monoclinic Cd1 Ge2 Li3 Na1 Se6 Te1 (Cc, monoclinic)
functional: r2SCAN+rVV10
mean atomic volume: 26 Å3/atom

kagome-staircase cobalt orthovanadate
functional: r2SCAN+U
bulk elastic modulus: 132 GPa
measured: bulk modulus 122 GPa (powder, high-pressure X-ray diffraction to 9.3 GPa)

orthorhombic Bi1 Lu1 Ni1 Pt2 Sn2 Zr2(201) surface (C2221, orthorhombic), non-spin-polarized
functional: r²SCAN
E_surf: 1.6 J m⁻²

orthorhombic B1 C1 Zr4 (Imma, orthorhombic)
functional: r²SCAN
D_calc: 5.90 g/cm³
signed distance to the hull of all other phases (positive above): 82 meV per atom
atomisation energy per atom: 6.65 eV/atom
D(EF): 0.63 per eV per atom

Sr4Sm4Ga3AlO16 (P-1), (001) surface, against: CdTe
functional: r²SCAN
remark: 4f levels left out
semilocal ionisation potential IP = E_vac − EV: 4.55 eV
EA (semi-local DFT): 0.07 eV

monoclinic Al9 O24 Sc7 (Cm, monoclinic)
functional: r²SCAN
computed band gap: 5.0 eV

rhombohedral Eu1 Se2 Th1 (R-3m, rhombohedral)
functional: r²SCAN
D_calc: 8.36 g/cm³
signed distance to the hull of all other phases (positive above): 48 meV per atom
atomisation energy per atom: 5.27 eV/atom
D(EF): 0.57 per eV per atom

Rb3Mg2BrCl6 (P4/mmm)
functional: r2SCAN+rVV10
EST(h⁺): 0.45 eV
self-trapped hole level depth: 2.13 eV